Within DFT-PBEsol, LiAg$_3$ (No. 194) is found to have a unit cell dimension a of 5.633 Å, a c-axis lattice parameter of 4.673 Å, a crystallographic density D$_x$ of 8.550 g cm⁻³, an average distance from each atom to its closest neighbor of 2.803 Å, a shortest Li nearest-neighbour distance of 2.816 Å and a first-shell Li bond distance (max.) of 2.841 Å.
Al4GaN5 (R3m) was studied in DFT (LDA), where its average volume per atom equals 10.4 Å3/atom.
Within DFT-r2SCAN, a 2D slab of WMoS$_4$ (uniaxial strain of +1.5% in the sheet plane, transverse to the shortest primitive vector, no Poisson relaxation) is found to have an E$_{vac}$ − E$_{VBM}$ of 5.96 eV.
Within PW91, Ni3Si (Pm-3m) is found to have an average volume per atom of 10.8 Å3/atom.
Within DFT-PBEsol, 4H-SiC (P63mc) (+2.4% uniaxial strain along [1-100]) is found to have a ⟨ε$_⊥$⟩ of -0.342 %.
Within DFT (LDA), A15 niobium-germanium is found to have a density of states N(E) averaged over approximately E$_F$ ± 0.2 eV of 1.435 states/eV per atom.
Within DFT-PBE, fcc cobalt is found to have a net magnetic moment μ of 1.68 μB per atom. When it is measured, the saturation moment per atom is 1.8 μB (fcc).
Within PBE+U, YFeO$_3$ (yttrium orthoferrite) (No. 221) is found to have a calculated E$_{gap}$ of 0.00 eV. Experiment gives YFeO3 (Pnma) a band gap of 2.58 eV (indirect, n-type).
In$_2$GaAlP$_2$As$_2$ (No. 6) (Pm ordering, 46% unlike pairs) was studied in PBE+D3(BJ), where its calculated E$_{gap}$ equals 0.35 eV.
Ag$_5$Al$_3$ (No. 5) was studied in DFT (LDA), where its crystallographic density D$_x$ equals 8.251 g cm⁻³, its average distance from each atom to its closest neighbor equals 2.724 Å, its unit cell dimension a equals 5.569 Å, its lattice parameter b equals 8.067 Å, its c-axis lattice parameter equals 6.201 Å and its β (conventional cell) equals 116.3 degrees.
Within RPBE, NaAu$_2$N (No. 123) is found to have a calculated E$_{gap}$ of 0.00 eV.
Within DFT-PBEsol, Ga3SbN4 (Cm) is found to have an E$_{form}$ of -0.09 eV per atom.
Within DFT-PBEsol, YBaCuRuO$_5$ (No. 99) (+1.6% equibiaxial strain in (001)) is found to have a density of states N(E) averaged over approximately E$_F$ ± 0.2 eV of 0.436 states/eV per atom, a spin polarization around the Fermi energy of 0.48 %, an energy difference ΔE with respect to the unstrained lattice of 8.012 meV atom⁻¹ and a half-trace of the in-plane stress tensor (compression negative) of 6.404 GPa.
HgZn$_3$S$_2$Se$_2$ (No. 8) was studied in vdW-DF, where its electron band mass equals 0.10 m_e.
BaPbZr2O6 (Pmm2) (-0.8% uniaxial strain along [001]) was studied in DFT-PBEsol (remark: doubtful), where its directionally averaged hole effective mass (harmonic mean) equals 1.661 m_e.
ZrSSe (No. 156) (keeping the SnSSe lattice) was studied in HSE06@PBE, where its calculated E$_{gap}$ equals 1.50 eV. As measured, ZrSSe (P-3m1) has a band gap of 1.46 eV (single crystal, n-type, approximate).
Pd$_3$HgCd$_3$Sn (No. 6) (+1% equibiaxial strain in (100)) was studied in DFT-PBE, where its first-shell Pd bond distance (max.) equals 3.440 Å and its out-of-plane strain ε$_⊥$ for the (100) orientation equals -0.789 %.
Within DFT-PBE, Hf$_2$Ta$_3$C$_5$ (No. 12) (under uniaxial strain of -3% in the [010] direction) is found to have a first-shell Hf bond distance (max.) of 2.316 Å and a ⟨ε$_⊥$⟩ of 0.486 %.
Within rev-vdW-DF2, α-germanium monoselenide (-2.4% equibiaxial strain in (100)) is found to have an average volume per atom of 22.5 Å3/atom. When unstrained GeSe (Pnma) is measured, the volume is 22.57 Å³/atom (diffraction).
Li$_2$TaNbO$_6$ (No. 5) (-2.25% (001) biaxial strain, out-of-plane dimension fixed) was studied in DFT-r2SCAN, where its energy difference ΔE with respect to the unstrained lattice equals 11.72 meV atom⁻¹ and its half-trace of the in-plane stress tensor (compression negative) equals -7.255 GPa.
NbWO$_5$ (No. 107) was studied in DFT-r2SCAN, where its crystallographic density D$_x$ equals 4.604 g cm⁻³, its average distance from each atom to its closest neighbor equals 1.874 Å, its unit cell dimension a equals 5.251 Å, its c-axis lattice parameter equals 9.331 Å and its mean distance d$_{avg}$ of the 5 nearest atoms from the Nb site equals 1.934 Å.
Within DFT-PBEsol, BaSrTi$_2$O$_6$ (BST50) (No. 38) (remark: doubtful) is found to have a lowest zone-center optical phonon frequency (negative if imaginary) of -42.45 cm-1.
Ba$_2$ErVO$_6$ (No. 225) was studied in PBE+U, where its unit cell dimension a equals 8.294 Å.
Within DFT-PBEsol, Ag$_3$In$_3$Bi$_2$ (No. 6) (P = 1.5 GPa) is found to have a density of states N(E) averaged over approximately E$_F$ ± 0.2 eV of 0.407 states/eV per atom.
zincblende indium(III) phosphide (No. 216) ([111] axis strained by +2%, remaining dimensions unchanged) was studied in PET-MAD-S 1.6+D3(BJ) (machine-learned potential) (remark: without LO-TO splitting), where its highest Γ-point phonon frequency equals 291 cm-1. Experimentally, unstrained InP (zinc blende (B3), F-43m) has a highest zone-centre phonon of 306.9 cm⁻¹ (confocal micro-Raman).
EuSnNAs (No. 156) was studied in SevenNet-0 (machine-learned potential), where its bulk modulus equals 52 GPa.
Within DFT-r2SCAN, rutile TiO2 (P42/mnm) (+2.4% biaxial strain in the (110) plane) (remark: doubtful) is found to have an electron band mass of 0.91 m_e. Experiment gives unstrained TiO2 (anatase, I41/amd) an electron mass of 1 m_e (approximate).
Within DFT (LDA), Hf5Zr2N7 (C2/m) (at 3 GPa) is found to have a calculated E$_{gap}$ of 0.00 eV.
Within MACE-MPA-0 (machine-learned potential), Zn2TiSnO6 (R3) is found to have an average volume per atom of 11.4 Å3/atom.
Within DFT-r2SCAN, TlGa$_2$P$_3$ (No. 119) is found to have a calculated minimum direct band gap of 0.748 eV.
Within PW91, FeCoPtNi (No. 47) is found to have a Fermi-level density of states of 0.647 states/eV per atom, a ⟨v$_F$⟩ of 3.997 10⁵ m/s, a spin polarization around the Fermi energy of -23.20 % and a largest on-site spin moment of 2.838 Bohr magnetons.
Within LAK, RuNi2Al6 (P-3m1) is found to have an E$_{form}$ of -0.34 eV per atom.